Within PBE, the manganese niobium selenide MnNbSe₄ (P6̄m2) is found to have a density of states within about 0.2 eV of the Fermi level of 0.684 states/eV per atom, a spin polarisation near the Fermi level of -6.48 % and a largest spin moment on one atom of 3.300 μB.

the tungsten tin sulfide W₂SnS₆ (P3m1) ([11̄00]–[112̄0] shear strain: +4.5%) was studied in PBE+D3(BJ), where its density of states within about 0.2 eV of the Fermi level equals 0.078 states/eV per atom, its energy relative to the unstrained cell equals 8.796 meV/atom and its shear stress equals 3.304 GPa.

Within LDA, the Zr-W-Zn compound ZrWZn₆ (P4/mmm) is found to have a density of states within about 0.2 eV of the Fermi level of 0.299 states/eV per atom.

Within PBEsol, CaF2-type NiSi₂ is found to have a density of states within about 0.2 eV of the Fermi level of 0.305 states/eV per atom and a mean Fermi velocity of 6.836 10⁵ m/s.

Within PBE, VTaHfC3 (P3m1) is found to have a density of states within about 0.2 eV of the Fermi level of 0.289 states/eV per atom.

cubic ReO₃ was studied in r²SCAN, where its density of states within about 0.2 eV of the Fermi level equals 0.218 states/eV per atom, its mean Fermi velocity equals 8.779 10⁵ m/s, its shear modulus (Hill average) equals 131.8 GPa, its Young's modulus (Hill average) equals 338.1 GPa, its elastic constant C11 equals 650.5 GPa and its elastic constant C12 equals 63.55 GPa. In experiments on it, the shear modulus is 110.4 GPa (cubic, 300 K, Hill average from single-crystal elastic constants, ultrasonic pulse), the C11 is 570 GPa (ReO3 type, single crystal, 303 K, free vibration resonance) and the C12 is 7 GPa (ReO3 type, single crystal, 303 K, free vibration resonance).

Within MS2, the titanium tantalum vanadium silicide TiTaVSi₆ (P2) (+2% (100) biaxial strain) is found to have a density of states within about 0.2 eV of the Fermi level of 0.305 states/eV per atom.

MnFe3Pt4 (I4/mmm) was studied in WC (remark: not the ground state), where its density of states within about 0.2 eV of the Fermi level equals 0.901 states/eV per atom, its spin polarisation near the Fermi level equals -42.90 % and its largest spin moment on one atom equals 3.587 μB.

ordered W₀.₅Mo₀.₅PI (P6̄m2) was studied in rSCAN, where its density of states within about 0.2 eV of the Fermi level equals 0.559 states/eV per atom.

Co (Fm-3m) was studied in PW91, where its density of states within about 0.2 eV of the Fermi level equals 1.168 states/eV per atom, its mean Fermi velocity equals 3.758 10⁵ m/s, its spin polarisation near the Fermi level equals -73.79 %, its shear modulus (Hill average) equals 99.24 GPa, its Young's modulus (Hill average) equals 258.8 GPa and its elastic constant C11 equals 297.8 GPa. In experiments on it, the Young's modulus is 199.7 GPa (β (fcc), 298 K) and the C11 is 225 GPa (298 K). In experiments on Co (P63/mmc), the shear modulus is 80 GPa (298 K).

Within MS2, the Co-Ni compound CoNi₃ (Cmmm) is found to have a density of states within about 0.2 eV of the Fermi level of 0.342 states/eV per atom, a mean Fermi velocity of 5.676 10⁵ m/s, a spin polarisation near the Fermi level of -9.82 % and a largest spin moment on one atom of 1.696 μB. When CoNi3 (Fm-3m) is measured, the ordered moment is 1.9 μB (for Co, neutron diffraction).

PdNiGe2 (Pmc21) was studied in LDA, where its density of states within about 0.2 eV of the Fermi level equals 0.292 states/eV per atom.